Relaxed structures from a DFT study of Ag on Nb's site in Nb2O5 (C2/c)

They can include metastable forms and reference structures, such as a clean host or a free molecule. Learned potentials proposed many of the starting structures, and made any amorphous part.

A periodic cell (AgNb19O50, charge +3, net moment 1 μB), relaxed in HSE06 with forces of up to 0.35 eV/Å left:
70
Lattice="6.3972 -7.3394 0.0298 -7.8231 -2.4465 5.3619 -4.9713 -7.3394 -5.4214" pbc="T T T"
O 1.191 -13.792 -4.522
Nb -1.073 -13.5 -4.024
Nb -3.599 -10.833 -3.996
Ag -3.234 -6.096 -3.889
O -1.686 -10.146 -3.356
O -1.751 -15.068 -3.325
O -4.209 -9.421 -2.877
O 2.305 -11.984 -2.848
O -0.706 -12.544 -2.589
O -7.121 -10.051 -2.59
O -0.751 -7.638 -2.498
O -3.226 -11.861 -2.109
O 3.195 -9.463 -1.987
O -3.194 -7.058 -1.709
Nb -4.115 -13.31 -1.421
Nb -1.352 -10.903 -1.378
Nb -7.818 -8.584 -1.358
O -6.04 -7.874 -1.394
Nb 2.174 -6.085 -1.369
O -6.024 -12.92 -1.304
Nb 2.237 -11.027 -1.328
O 0.431 -10.363 -1.334
Nb -4.246 -8.494 -1.253
O 0.4 -5.455 -1.316
Nb -1.386 -6.123 -1.237
O -2.625 -14.443 -0.663
O -8.765 -11.948 -0.719
O -2.398 -9.482 -0.675
O 3.997 -6.966 -0.65
O -2.39 -4.544 -0.663
O -4.904 -5.189 -0.151
O -4.909 -10.103 -0.137
O 1.52 -7.572 -0.059
O 1.493 -2.667 -0.144
O -6.567 -15.223 -0.014
O -1.497 -12.032 0.035
O -7.651 -14.505 0.102
O -7.775 -9.531 0.124
O -1.386 -2.091 0.128
O -1.376 -7.067 0.263
O -4.022 -12.694 0.639
O -10.244 -10.132 0.579
O -3.92 -2.787 0.642
O -3.955 -7.72 0.738
O 2.482 -5.172 0.723
Nb -2.075 -3.526 1.234
O -6.757 -11.694 1.333
Nb -4.989 -11.1 1.339
Nb -8.566 -11.006 1.348
O -0.361 -9.3 1.335
O -6.768 -6.826 1.259
Nb -5.025 -6.169 1.328
Nb -8.548 -6.106 1.262
Nb -2.166 -8.609 1.368
Nb 1.383 -8.641 1.367
O -0.335 -4.311 1.351
O -3.169 -10.153 2.017
O -9.392 -7.729 2.039
O -3.071 -5.202 1.964
O -5.655 -9.541 2.544
O -5.594 -4.659 2.547
O 0.745 -7.114 2.631
O -8.547 -5.144 2.751
O -2.155 -7.655 2.863
O -4.601 -6.992 3.371
O -4.643 -2.139 3.351
Nb -2.854 -5.866 3.691
Nb -2.869 -10.928 3.95
O -1.064 -10.322 3.969
Nb -5.682 -3.617 4.018

A periodic cell (AgNb19O50, charge +2, net moment 2 μB), relaxed in HSE06 with forces of up to 0.24 eV/Å left:
70
Lattice="6.3972 -7.3394 0.0298 -7.8231 -2.4465 5.3619 -4.9713 -7.3394 -5.4214" pbc="T T T"
O 1.277 -13.963 -4.585
Nb -1.12 -13.326 -4.109
Nb -3.646 -10.797 -4
Ag -3.174 -6.102 -3.82
O -1.726 -14.991 -3.385
O -1.713 -10.105 -3.374
O -4.233 -9.37 -2.87
O 2.293 -12.004 -2.836
O -0.721 -12.504 -2.589
O -7.141 -10.027 -2.583
O -0.738 -7.62 -2.522
O -3.243 -11.799 -2.097
O 3.182 -9.474 -2.009
O -3.181 -7.041 -1.732
Nb -4.113 -13.276 -1.423
Nb -1.356 -10.881 -1.4
Nb -7.817 -8.538 -1.395
O -6.031 -7.839 -1.385
Nb 2.163 -6.117 -1.411
O -5.988 -12.954 -1.256
Nb 2.231 -11.028 -1.318
O 0.441 -10.35 -1.347
O 0.398 -5.449 -1.317
Nb -4.253 -8.48 -1.245
Nb -1.372 -6.118 -1.229
O -2.598 -14.4 -0.664
O -8.819 -11.866 -0.738
O -2.389 -9.455 -0.683
O 3.96 -6.983 -0.663
O -2.397 -4.556 -0.659
O -6.134 -15.802 -0.191
O -4.903 -10.102 -0.173
O 1.492 -7.593 -0.11
O -4.877 -5.182 -0.143
O 1.465 -2.646 -0.143
O -1.481 -11.984 0.032
O -7.975 -14.365 0.119
O -7.786 -9.481 0.096
O -1.442 -2.152 0.127
O -1.379 -7.066 0.265
O -3.997 -12.675 0.633
O -10.238 -10.106 0.611
O -3.936 -7.718 0.735
O -3.932 -2.785 0.654
O 2.299 -5.182 0.754
Nb -8.478 -6.093 1.249
O -6.743 -11.68 1.3
Nb -4.951 -11.098 1.31
Nb -8.542 -11 1.322
O -6.71 -6.778 1.284
Nb -2.181 -3.681 1.348
O -0.334 -9.264 1.356
Nb -2.145 -8.627 1.389
Nb 1.426 -8.595 1.364
Nb -4.924 -6.146 1.359
O -0.373 -4.288 1.391
O -3.175 -10.153 1.984
O -3.115 -5.232 2.037
O -9.329 -7.682 2.057
O -5.67 -9.548 2.49
O -5.605 -4.621 2.522
O 0.764 -7.076 2.619
O -8.552 -5.149 2.746
O -2.178 -7.649 2.872
O -4.65 -2.086 3.348
O -4.662 -7.009 3.369
O -1.067 -10.416 3.947
Nb -2.897 -11.006 4.004
Nb -2.869 -6.058 4.038
Nb -5.638 -3.616 3.991

A periodic cell (AgNb19O50, charge +1, net moment 3 μB), relaxed in HSE06 with forces of up to 0.68 eV/Å left:
70
Lattice="6.3972 -7.3394 0.0298 -7.8231 -2.4465 5.3619 -4.9713 -7.3394 -5.4214" pbc="T T T"
O 1.115 -14.079 -4.52
Nb -1.116 -13.323 -4.104
Nb -3.652 -10.802 -4.009
Ag -3.194 -6.155 -3.832
O -1.717 -14.986 -3.382
O -1.714 -10.113 -3.384
O -4.227 -9.365 -2.882
O 2.201 -11.968 -2.822
O -0.728 -12.497 -2.585
O -7.125 -10.019 -2.583
O -0.756 -7.602 -2.555
O -3.254 -11.798 -2.099
O 3.189 -9.458 -2.031
O -3.182 -7.03 -1.736
Nb -4.096 -13.281 -1.408
Nb -1.348 -10.88 -1.387
Nb -7.805 -8.537 -1.398
O -6.021 -7.83 -1.385
Nb 2.173 -6.121 -1.416
Nb 2.221 -11.027 -1.342
O 0.428 -10.31 -1.333
Nb -1.371 -6.097 -1.256
O 0.411 -5.454 -1.291
O -5.963 -12.969 -1.237
Nb -4.24 -8.473 -1.248
O -8.78 -11.896 -0.772
O -2.583 -14.399 -0.657
O -2.395 -9.442 -0.685
O 3.942 -6.98 -0.678
O -2.397 -4.542 -0.667
O -4.899 -10.087 -0.171
O 1.455 -2.69 -0.171
O -6.175 -15.872 -0.055
O 1.497 -7.597 -0.109
O -4.879 -5.163 -0.139
O -1.467 -11.98 0.018
O -7.972 -14.373 0.125
O -7.778 -9.476 0.09
O -1.445 -2.144 0.11
O -1.372 -7.055 0.241
O -10.207 -10.217 0.528
O -3.982 -12.664 0.64
O -3.927 -7.705 0.727
O -3.926 -2.767 0.693
O 2.299 -5.185 0.76
O -6.741 -11.684 1.271
Nb -4.971 -11.099 1.311
Nb -8.572 -11.009 1.301
O -6.698 -6.776 1.281
Nb -8.495 -6.121 1.29
Nb -2.196 -3.677 1.344
O -0.337 -9.262 1.351
Nb -2.15 -8.615 1.372
Nb 1.422 -8.593 1.37
Nb -4.937 -6.129 1.363
O -0.38 -4.283 1.385
O -3.174 -10.128 1.982
O -3.089 -5.233 2.03
O -9.287 -7.608 2.099
O -5.689 -9.548 2.48
O -5.58 -4.635 2.533
O 0.773 -7.077 2.627
O -8.525 -5.093 2.745
O -2.154 -7.652 2.868
O -4.648 -7.023 3.362
O -4.646 -2.082 3.354
Nb -2.888 -10.998 3.988
O -1.049 -10.395 3.959
Nb -2.843 -6.077 4.036
Nb -5.636 -3.606 4.015

A periodic cell (AgNb19O50), relaxed in HSE06 with forces of up to 0.12 eV/Å left:
70
Lattice="6.3972 -7.3394 0.0298 -7.8231 -2.4465 5.3619 -4.9713 -7.3394 -5.4214" pbc="T T T"
Nb -0.629 -13.51 -4.073
Nb -3.52 -11.08 -4.055
O -5.267 -6.823 -4.111
Ag -3.44 -6.087 -3.871
O -1.705 -15.012 -3.415
O -1.745 -10.121 -3.381
O 2.148 -11.939 -2.85
O -4.24 -9.548 -2.818
O -0.717 -12.496 -2.603
O -7.137 -10.048 -2.634
O -0.762 -7.589 -2.576
O -3.231 -11.94 -2.003
O 3.143 -9.45 -2
O -3.256 -6.968 -2.036
O -6.059 -12.77 -1.38
Nb -1.495 -11.009 -1.397
O 0.34 -10.371 -1.366
Nb -4.264 -8.557 -1.356
Nb -7.848 -8.537 -1.402
O -6.043 -7.904 -1.387
Nb -4.295 -13.526 -1.273
Nb 2.128 -10.956 -1.313
Nb -1.411 -6.064 -1.348
Nb 2.182 -6.073 -1.322
O 0.371 -5.436 -1.341
O -2.41 -14.344 -0.683
O -8.857 -11.884 -0.708
O -2.449 -9.455 -0.707
O 3.961 -7 -0.669
O -2.451 -4.559 -0.716
O -4.966 -14.996 -0.211
O -4.948 -10.048 -0.139
O 1.46 -7.598 -0.122
O -4.944 -5.153 -0.145
O 1.46 -2.708 -0.087
O -7.85 -14.409 0.076
O -1.456 -11.952 0.134
O -7.846 -9.519 0.078
O -1.465 -7.074 0.106
O -1.46 -2.182 0.103
O -10.358 -10.122 0.63
O -3.962 -2.787 0.623
O -3.966 -12.575 0.678
O -3.951 -7.662 0.656
O 2.458 -5.229 0.69
O -6.774 -11.654 1.32
Nb -8.59 -11.022 1.305
Nb -4.98 -11.048 1.341
O -0.35 -9.207 1.341
Nb -2.158 -8.606 1.332
O -6.747 -6.776 1.324
Nb -8.523 -6.114 1.259
Nb -4.944 -6.138 1.342
O -0.364 -4.347 1.326
Nb -2.15 -3.704 1.316
Nb 1.448 -8.563 1.371
O -3.165 -10.122 1.991
O -9.524 -7.691 1.959
O -3.165 -5.218 1.996
O -5.643 -9.524 2.565
O 0.754 -7.094 2.595
O -5.649 -4.634 2.581
O -2.179 -7.589 2.791
O -8.581 -5.168 2.769
O -4.652 -2.121 3.348
O -4.659 -7.002 3.359
Nb -2.877 -10.982 4.014
O -1.088 -10.348 3.998
Nb -2.872 -6.059 4.029
Nb -5.693 -3.607 4.047

A periodic cell (AgNb19O50, charge -1, net moment 1 μB), relaxed in HSE06 with forces of up to 0.21 eV/Å left:
70
Lattice="6.3972 -7.3394 0.0298 -7.8231 -2.4465 5.3619 -4.9713 -7.3394 -5.4214" pbc="T T T"
Nb -0.643 -13.515 -4.072
O -5.34 -6.841 -4.111
Nb -3.525 -11.092 -4.048
Ag -3.454 -6.105 -3.894
O -1.721 -15.018 -3.402
O -1.75 -10.138 -3.388
O 2.096 -11.843 -2.815
O -4.242 -9.543 -2.823
O -0.723 -12.496 -2.586
O -7.126 -10.05 -2.623
O -0.767 -7.589 -2.591
O -3.268 -6.964 -2.059
O -3.245 -11.942 -2.003
O 3.153 -9.415 -1.997
O -6.047 -12.774 -1.38
Nb -1.49 -11.026 -1.397
Nb -4.254 -8.55 -1.36
Nb -7.843 -8.539 -1.4
O -6.038 -7.902 -1.383
Nb -1.428 -6.051 -1.373
Nb -4.293 -13.547 -1.262
Nb 2.11 -10.929 -1.312
O 0.309 -10.333 -1.338
Nb 2.176 -6.076 -1.322
O 0.365 -5.44 -1.337
O -2.401 -14.345 -0.674
O -8.824 -11.922 -0.74
O -2.455 -9.451 -0.713
O 3.954 -6.999 -0.672
O -2.455 -4.549 -0.714
O -4.953 -14.996 -0.207
O -4.94 -10.041 -0.135
O 1.458 -7.605 -0.126
O -4.949 -5.134 -0.136
O 1.453 -2.74 -0.097
O -7.849 -14.421 0.076
O -1.452 -11.95 0.138
O -7.823 -9.522 0.077
O -1.471 -7.072 0.08
O -1.458 -2.178 0.103
O -10.276 -10.228 0.564
O -3.951 -7.651 0.649
O -3.961 -12.573 0.684
O 2.437 -5.237 0.683
O -3.953 -2.764 0.675
O -6.762 -11.658 1.297
Nb -8.608 -11.035 1.295
Nb -4.985 -11.05 1.343
O -0.355 -9.203 1.345
Nb -2.16 -8.605 1.31
O -6.74 -6.775 1.328
Nb -8.529 -6.122 1.285
Nb -4.946 -6.124 1.346
O -0.373 -4.345 1.326
Nb -2.161 -3.699 1.319
Nb 1.45 -8.557 1.381
O -3.158 -10.109 1.989
O -9.488 -7.651 1.983
O -3.148 -5.224 1.992
O -5.653 -9.521 2.56
O 0.752 -7.089 2.59
O -5.629 -4.65 2.588
O -2.168 -7.591 2.777
O -8.566 -5.145 2.779
O -4.655 -7.019 3.355
O -4.649 -2.122 3.361
Nb -2.874 -10.976 4.016
O -1.074 -10.347 4.006
Nb -2.861 -6.08 4.022
Nb -5.679 -3.615 4.069

A periodic cell (AgNb19O50, charge -2, net moment 2 μB), relaxed in HSE06 with forces of up to 0.17 eV/Å left:
70
Lattice="6.3972 -7.3394 0.0298 -7.8231 -2.4465 5.3619 -4.9713 -7.3394 -5.4214" pbc="T T T"
Nb -0.662 -13.518 -4.08
O -5.421 -6.895 -4.11
Nb -3.53 -11.084 -4.041
Ag -3.477 -6.138 -3.916
O -1.736 -15.03 -3.395
O -1.736 -10.125 -3.408
O 2.106 -11.884 -2.798
O -4.229 -9.523 -2.829
O -0.713 -12.495 -2.584
O -7.128 -10.041 -2.624
O -0.763 -7.593 -2.588
O -3.215 -11.887 -2.037
O 3.156 -9.426 -1.999
O -3.231 -7.017 -1.923
O -6.067 -12.72 -1.409
Nb -1.499 -11.043 -1.404
Nb -7.829 -8.519 -1.402
O -6.034 -7.895 -1.365
Nb -1.445 -6.069 -1.351
Nb -4.327 -13.56 -1.289
Nb 2.1 -10.941 -1.317
O 0.32 -10.329 -1.348
Nb -4.237 -8.548 -1.345
Nb 2.158 -6.072 -1.328
O 0.361 -5.452 -1.332
O -8.819 -11.92 -0.753
O -2.398 -14.333 -0.686
O -2.448 -9.451 -0.687
O 3.942 -7 -0.681
O -2.448 -4.554 -0.699
O -4.948 -14.942 -0.33
O -4.936 -10.047 -0.121
O 1.463 -7.625 -0.145
O -4.942 -5.141 -0.131
O 1.454 -2.73 -0.097
O -7.842 -14.421 0.075
O -1.444 -11.948 0.129
O -7.821 -9.515 0.07
O -1.445 -7.069 0.124
O -1.464 -2.183 0.099
O -10.26 -10.238 0.549
O -3.958 -12.577 0.676
O -3.953 -7.662 0.693
O 2.414 -5.23 0.665
O -3.949 -2.77 0.682
O -6.757 -11.668 1.293
Nb -4.987 -11.061 1.347
Nb -8.607 -11.026 1.289
Nb -2.152 -8.614 1.318
O -6.744 -6.773 1.326
Nb -8.547 -6.134 1.293
O -0.376 -4.33 1.327
Nb -2.169 -3.699 1.324
O -0.353 -9.221 1.361
Nb 1.446 -8.548 1.38
Nb -4.96 -6.133 1.354
O -3.156 -10.113 2.001
O -9.447 -7.635 2.018
O -3.15 -5.226 1.992
O 0.766 -7.043 2.514
O -5.657 -9.523 2.554
O -5.625 -4.651 2.591
O -2.165 -7.596 2.787
O -8.562 -5.126 2.774
O -4.661 -7.016 3.358
O -4.658 -2.114 3.361
Nb -2.873 -10.973 4.016
O -1.075 -10.342 4.02
Nb -2.846 -6.074 4.019
Nb -5.677 -3.609 4.073

A periodic cell (AgNb19O50, charge -3, net moment 1 μB), relaxed in HSE06 with forces of up to 0.16 eV/Å left:
70
Lattice="6.3972 -7.3394 0.0298 -7.8231 -2.4465 5.3619 -4.9713 -7.3394 -5.4214" pbc="T T T"
Nb -0.701 -13.528 -4.074
O -5.615 -7.069 -4.071
Nb -3.547 -11.082 -4.025
Ag -3.507 -6.195 -3.954
O -1.74 -10.131 -3.416
O -1.811 -15.035 -3.345
O 2.11 -11.858 -2.802
O -4.236 -9.517 -2.819
O -7.132 -10.029 -2.611
O -0.761 -7.598 -2.577
O -0.709 -12.503 -2.542
O -3.22 -11.877 -2.039
O 3.16 -9.413 -1.992
O -3.233 -7.015 -1.928
O -6.074 -12.715 -1.389
Nb -1.481 -11.057 -1.412
O 0.321 -10.306 -1.355
Nb -7.828 -8.507 -1.389
Nb -1.454 -6.061 -1.355
Nb -4.334 -13.573 -1.271
Nb 2.102 -10.941 -1.33
Nb -4.224 -8.536 -1.339
O -6.037 -7.899 -1.33
Nb 2.146 -6.074 -1.326
O 0.359 -5.459 -1.284
O -8.812 -11.946 -0.759
O -2.397 -14.321 -0.66
O -2.458 -9.441 -0.682
O 3.906 -6.999 -0.682
O -2.454 -4.554 -0.682
O -4.946 -14.945 -0.331
O -4.935 -10.046 -0.111
O 1.45 -7.638 -0.136
O -4.941 -5.131 -0.13
O 1.437 -2.735 -0.089
O -7.839 -14.444 0.088
O -1.42 -11.908 0.14
O -7.824 -9.518 0.077
O -1.452 -7.072 0.13
O -1.478 -2.198 0.096
O -10.225 -10.285 0.535
O -3.952 -12.57 0.693
O -3.959 -7.655 0.698
O 2.364 -5.23 0.662
O -3.955 -2.763 0.714
O -6.751 -11.676 1.287
Nb -8.605 -11.03 1.296
Nb -2.152 -8.61 1.309
O -6.728 -6.754 1.329
Nb -8.548 -6.112 1.32
O -0.392 -4.324 1.347
Nb -2.184 -3.69 1.337
Nb -4.989 -11.055 1.358
O -0.368 -9.233 1.382
Nb 1.436 -8.548 1.397
Nb -4.961 -6.122 1.358
O -3.172 -10.092 2.014
O -3.147 -5.224 2.005
O -9.304 -7.566 2.121
O 0.729 -7.037 2.519
O -5.684 -9.523 2.552
O -5.621 -4.651 2.6
O -2.17 -7.595 2.789
O -8.543 -5.053 2.781
O -4.667 -7.022 3.366
O -4.669 -2.119 3.389
Nb -2.866 -10.96 4.032
Nb -2.838 -6.092 4.029
O -1.072 -10.318 4.058
Nb -5.678 -3.613 4.094

A periodic cell (AgNb19O50, charge -4), relaxed in HSE06 with forces of up to 0.20 eV/Å left:
70
Lattice="6.3972 -7.3394 0.0298 -7.8231 -2.4465 5.3619 -4.9713 -7.3394 -5.4214" pbc="T T T"
Nb -0.685 -13.519 -4.086
O -5.623 -7.093 -4.084
Nb -3.541 -11.083 -4.024
Ag -3.571 -6.201 -4.003
O -1.701 -10.135 -3.436
O -1.784 -15.037 -3.348
O 2.065 -11.733 -2.816
O -4.202 -9.494 -2.838
O -7.112 -10.033 -2.604
O -0.766 -7.601 -2.575
O -0.685 -12.508 -2.54
O -3.186 -11.816 -2.096
O 3.177 -9.387 -1.992
O -3.221 -7.041 -1.783
O -6.071 -12.659 -1.423
Nb -1.467 -11.058 -1.419
Nb -7.823 -8.508 -1.401
Nb -1.484 -6.086 -1.358
Nb -4.346 -13.577 -1.293
Nb 2.101 -10.932 -1.312
O 0.313 -10.282 -1.317
Nb -4.222 -8.545 -1.325
O -6.036 -7.893 -1.33
Nb 2.136 -6.068 -1.335
O 0.356 -5.471 -1.31
O -8.781 -11.959 -0.803
O -2.42 -14.335 -0.671
O -2.439 -9.443 -0.667
O 3.925 -6.993 -0.694
O -2.454 -4.548 -0.688
O -5.039 -14.97 -0.573
O 1.473 -7.65 -0.165
O -4.917 -10.058 -0.105
O -4.936 -5.141 -0.134
O 1.463 -2.739 -0.108
O -7.822 -14.437 0.086
O -1.437 -11.932 0.125
O -7.804 -9.512 0.069
O -1.465 -2.197 0.089
O -1.413 -7.058 0.155
O -10.169 -10.347 0.483
O 2.374 -5.232 0.643
O -3.97 -12.604 0.668
O -3.957 -7.671 0.729
O -3.929 -2.745 0.746
O -6.733 -11.678 1.27
Nb -8.6 -11.029 1.285
Nb -2.141 -8.617 1.297
O -6.738 -6.77 1.319
Nb -8.569 -6.14 1.312
O -0.381 -4.306 1.327
Nb -2.19 -3.685 1.336
Nb -4.985 -11.072 1.367
O -0.354 -9.232 1.393
Nb 1.436 -8.51 1.402
Nb -4.973 -6.131 1.361
O -3.147 -10.103 2.006
O -3.132 -5.231 1.986
O -9.339 -7.586 2.105
O 0.781 -6.969 2.431
O -5.67 -9.523 2.539
O -5.604 -4.664 2.579
O -2.167 -7.598 2.781
O -8.555 -5.077 2.768
O -4.666 -7.023 3.359
O -4.659 -2.113 3.378
Nb -2.864 -10.959 4.027
O -1.06 -10.344 4.031
Nb -2.804 -6.095 4.014
Nb -5.664 -3.624 4.091

A periodic cell (AgNb19O50, charge -2), relaxed in HSE06 with forces of up to 0.18 eV/Å left:
70
Lattice="6.3972 -7.3394 0.0298 -7.8231 -2.4465 5.3619 -4.9713 -7.3394 -5.4214" pbc="T T T"
Nb -0.706 -13.539 -4.075
O -5.61 -7.055 -4.061
Nb -3.553 -11.082 -4.038
Ag -3.438 -6.173 -3.911
O -1.765 -10.119 -3.407
O -1.826 -15.041 -3.348
O 2.176 -11.945 -2.842
O -4.263 -9.537 -2.81
O -7.143 -10.029 -2.622
O -0.746 -7.594 -2.575
O -0.73 -12.5 -2.547
O -3.234 -6.993 -2.057
O -3.248 -11.929 -2.003
O 3.153 -9.439 -1.999
Nb -1.482 -11.061 -1.42
Nb 2.117 -10.965 -1.357
O 0.346 -10.341 -1.396
Nb -7.834 -8.514 -1.389
Nb -4.228 -8.544 -1.352
Nb -1.408 -6.039 -1.36
O -6.067 -12.766 -1.35
O -6.037 -7.911 -1.334
Nb 2.165 -6.074 -1.327
O 0.379 -5.437 -1.266
Nb -4.312 -13.579 -1.241
O -8.844 -11.922 -0.723
O -2.47 -9.44 -0.705
O 3.899 -6.999 -0.679
O -2.449 -4.561 -0.694
O -2.394 -14.324 -0.648
O -4.924 -14.989 -0.205
O -4.933 -5.136 -0.151
O -4.945 -10.048 -0.126
O 1.439 -7.625 -0.121
O 1.425 -2.716 -0.082
O -7.859 -14.44 0.084
O -1.411 -11.891 0.14
O -7.84 -9.525 0.078
O -1.476 -7.083 0.098
O -1.482 -2.194 0.094
O -10.286 -10.19 0.591
O -3.944 -12.565 0.708
O -3.958 -7.646 0.663
O 2.356 -5.223 0.666
O -3.97 -2.781 0.659
O -6.764 -11.668 1.302
Nb -8.599 -11.027 1.304
Nb -4.985 -11.044 1.349
Nb -2.155 -8.602 1.309
O -6.708 -6.739 1.325
Nb -8.52 -6.089 1.323
Nb -4.943 -6.116 1.344
O -0.399 -4.335 1.348
Nb -2.18 -3.687 1.325
O -0.373 -9.226 1.37
Nb 1.441 -8.569 1.385
O -3.186 -10.085 2.007
O -3.157 -5.212 2.013
O -9.246 -7.552 2.133
O -5.685 -9.524 2.554
O 0.706 -7.086 2.593
O -5.636 -4.628 2.598
O -2.182 -7.583 2.782
O -8.528 -5.034 2.785
O -4.666 -7.012 3.36
O -4.667 -2.127 3.386
Nb -2.861 -10.958 4.029
Nb -2.859 -6.083 4.038
O -1.079 -10.3 4.062
Nb -5.689 -3.606 4.082

A periodic cell (AgNb19O50, net moment 2 μB), relaxed in HSE06 with forces of up to 0.14 eV/Å left:
70
Lattice="6.3972 -7.3394 0.0298 -7.8231 -2.4465 5.3619 -4.9713 -7.3394 -5.4214" pbc="T T T"
Nb -0.639 -13.515 -4.061
Nb -3.506 -11.03 -4.086
O -5.311 -6.827 -4.099
Ag -3.465 -6.111 -3.869
O -1.718 -15.014 -3.398
O -1.727 -10.109 -3.392
O 2.14 -11.959 -2.814
O -4.218 -9.509 -2.837
O -0.723 -12.475 -2.596
O -7.146 -10.045 -2.614
O -0.769 -7.59 -2.569
O -3.222 -11.846 -2.058
O 3.152 -9.46 -1.999
O -3.222 -7.036 -1.844
Nb -4.201 -13.342 -1.418
O -6.027 -12.829 -1.352
Nb -1.412 -10.954 -1.39
Nb -7.828 -8.53 -1.424
O -6.055 -7.882 -1.372
Nb 2.165 -10.98 -1.301
O 0.379 -10.325 -1.325
Nb -4.254 -8.557 -1.338
Nb -1.436 -6.105 -1.31
Nb 2.156 -6.074 -1.314
O 0.361 -5.451 -1.341
O -2.547 -14.372 -0.702
O -8.835 -11.889 -0.728
O -2.426 -9.464 -0.687
O 3.961 -7.002 -0.659
O -2.439 -4.559 -0.688
O -4.987 -15.121 -0.462
O -4.941 -10.063 -0.132
O 1.47 -7.604 -0.125
O -4.933 -5.16 -0.127
O 1.454 -2.699 -0.138
O -7.838 -14.411 0.09
O -1.487 -11.992 0.076
O -7.846 -9.498 0.065
O -1.457 -2.192 0.1
O -1.426 -7.065 0.177
O -10.332 -10.15 0.593
O -3.948 -2.786 0.644
O -4.001 -12.605 0.65
O -3.956 -7.682 0.718
O 2.447 -5.206 0.685
O -6.779 -11.646 1.311
Nb -4.994 -11.063 1.349
Nb -8.611 -10.99 1.288
O -6.772 -6.776 1.3
Nb -8.57 -6.138 1.262
Nb -2.144 -3.717 1.331
O -0.344 -9.22 1.359
Nb -2.167 -8.612 1.359
Nb 1.446 -8.582 1.366
Nb -4.969 -6.15 1.358
O -0.349 -4.327 1.36
O -3.165 -10.136 2.002
O -9.551 -7.701 1.971
O -3.14 -5.227 2.003
O 0.765 -7.017 2.529
O -5.645 -9.526 2.572
O -5.636 -4.636 2.575
O -8.595 -5.169 2.747
O -2.174 -7.618 2.83
O -4.672 -2.094 3.333
O -4.655 -6.997 3.373
Nb -2.887 -10.975 4.022
O -1.09 -10.355 3.992
Nb -2.887 -6.074 4.037
Nb -5.694 -3.589 4.036

A periodic cell (AgNb19O50, charge +2), relaxed in HSE06 with forces of up to 0.42 eV/Å left:
70
Lattice="6.3972 -7.3394 0.0298 -7.8231 -2.4465 5.3619 -4.9713 -7.3394 -5.4214" pbc="T T T"
O 1.271 -13.976 -4.659
Nb -0.959 -13.338 -4.105
Nb -3.586 -10.884 -4.036
Ag -3.36 -6.221 -3.717
O -1.704 -14.969 -3.403
O -1.707 -10.114 -3.356
O 2.18 -12.06 -2.767
O -4.217 -9.431 -2.845
O -0.7 -12.498 -2.573
O -7.144 -10.021 -2.599
O -0.705 -7.604 -2.53
O -3.227 -11.824 -2.088
O 3.167 -9.477 -2.028
O -3.161 -7.028 -1.851
Nb -4.134 -13.281 -1.424
Nb -1.37 -10.9 -1.366
Nb -7.837 -8.542 -1.402
O -6.029 -7.861 -1.395
Nb 2.193 -6.107 -1.395
O -5.993 -12.883 -1.307
Nb 2.212 -11.004 -1.288
O 0.421 -10.338 -1.323
Nb -4.277 -8.552 -1.261
Nb -1.352 -6.08 -1.265
O 0.413 -5.424 -1.311
O -2.605 -14.403 -0.667
O -8.835 -11.847 -0.725
O -2.401 -9.454 -0.682
O 3.967 -6.986 -0.686
O -2.409 -4.549 -0.665
O -4.915 -10.097 -0.174
O 1.487 -7.584 -0.119
O -4.906 -5.165 -0.12
O 1.46 -2.66 -0.138
O -5.778 -15.634 -0.009
O -7.942 -14.334 0.106
O -1.504 -12 0.059
O -7.819 -9.485 0.089
O -1.443 -2.161 0.111
O -1.409 -7.064 0.207
O -4.02 -12.677 0.632
O -3.934 -2.779 0.644
O -10.3 -10.151 0.685
O -3.935 -7.694 0.689
O 2.401 -5.194 0.746
O -6.739 -11.676 1.305
Nb -4.953 -11.101 1.332
Nb -8.548 -11.008 1.336
O -0.332 -9.234 1.347
O -6.741 -6.79 1.29
Nb -8.527 -6.145 1.258
Nb -2.165 -3.685 1.339
Nb -2.144 -8.608 1.379
Nb 1.436 -8.57 1.361
Nb -4.947 -6.155 1.359
O -0.351 -4.292 1.38
O -3.173 -10.143 1.974
O -9.462 -7.711 2.042
O -3.125 -5.218 2.021
O -5.659 -9.535 2.5
O -5.617 -4.623 2.543
O 0.766 -7.068 2.605
O -8.586 -5.175 2.739
O -2.171 -7.626 2.859
O -4.65 -2.082 3.349
O -4.653 -6.999 3.359
O -1.074 -10.4 3.926
Nb -2.873 -10.994 4
Nb -2.861 -6.034 4.029
Nb -5.656 -3.602 3.996
